hexagonal CrLaGe3 (P63/mmc), ferromagnetic; LDA; density of states within about 0.4 eV of the Fermi energy 0.471 states/eV per atom; spin polarisation of the electronic states near the Fermi level -5.07 %; maximum site-projected spin moment 1.349 μ_B; vs measured: CrLaGe3 (hexagonal BaNiO3-type, P63/mmc): ordered moment 1.25 μB (for Cr)
hexagonal AlBP2 (P-6m2), at 1.5 gigapascals; r²SCAN; density of states within about 0.4 eV of the Fermi energy 0.276 states/eV per atom
orthorhombic ReMo3S8 (Pmm2); GFN1-xTB (tight binding) (remark: doubtful: it relaxed to a cell whose proportions differ from the given one's by over 8%); density of states within about 0.4 eV of the Fermi energy 0.273 states/eV per atom
orthorhombic TiWS4 (Imma); AM05 (remark: doubtful: the average over energy may be far from the value at the Fermi level itself, and can even change the other way); density of states within about 0.4 eV of the Fermi energy 0.500 states/eV per atom
WMo2ReS8 (Cm), -3% uniaxial strain along [010]; GFN1-xTB (tight binding) (remark: doubtful: it relaxed to a cell whose proportions differ from the given one's by over 8%); density of states within about 0.4 eV of the Fermi energy 0.229 states/eV per atom; strain-induced change in total energy 6.144 meV/atom; uniaxial stress (+ tensile, − compressive) -3.600 GPa
rhombohedral TaLi8O6 (R-3); LDA (remark: doubtful); density of states within about 0.4 eV of the Fermi energy 0.289 states/eV per atom
hexagonal WHfN2 (P-6); GGA-PBEsol; density of states within about 0.4 eV of the Fermi energy 0.159 states/eV per atom
monoclinic Mo6C5 (C2/m), +1.6% biaxial strain parallel to (001), zero out-of-plane strain; LAK; density of states within about 0.4 eV of the Fermi energy 0.581 states/eV per atom; strain-induced change in total energy 7.312 meV/atom; mean biaxial stress (tension positive) 5.973 GPa